Computed values

Crystal & Space group & Functional & Atomic volume [Å³/atom] & expt. \\
\hline
Mn2SSe2 & R-3m & rVV10 & 19.7 & - \\
NpAsS & P4/nmm & PBEsol & 19.2 & - \\
MgHfCd$_{2}$ & P4/mmm, #123 & r2SCAN & 20.6 & - \\
1T-PdS$_{2}$ & P$\bar{3}$m1, #164 & rVV10 & 18.3 & PdS2 (Pbca): volume = 18.99 Å³/atom (diffraction) \\
Y$_{3}$Te$_{2}$S$_{2}$ & C2/m, #12 & r2SCAN & 28.0 & - \\
ordered K$_{0.25}$Na$_{0.75}$H & Pm$\bar{3}$m, #221 & r2SCAN+D3(BJ) & 15.8 & - \\
Hf$_{2}$Au$_{2}$In & P4$_{2}$/mnm, #136 & HSE06 & 20.0 & - \\
Sc4TeSe3Cl4 & Fmm2 & r2SCAN+D3(BJ) & 25.6 & - \\
YCoAl2 & Cmcm & PBEsol & 17.2 & - \\
SrMgZn & P4/nmm, #129 & r2SCAN & 28.1 & - \\
ZrTaSi & P$\bar{6}$2m, #189 & r2SCAN & 17.9 & - \\
Ta5Mo4 & I4/mmm & PET-OMat-S (machine-learned potential) & 17.0 & - \\
LaNiIn & P$\bar{6}$2m, #189 & PET-OMat-S (machine-learned potential) & 22.7 & - \\
Mg$_{2}$CdHgTe$_{3}$Se & P1, #1 & r2SCAN & 32.7 & - \\
LiMgSc$_{8}$Ag$_{2}$Zn$_{4}$ & P2/m, #10 & r2SCAN & 19.7 & - \\
SnPb$_{5}$O$_{8}$ & P$\bar{1}$, #2 & rev-vdW-DF2 & 18.2 & - \\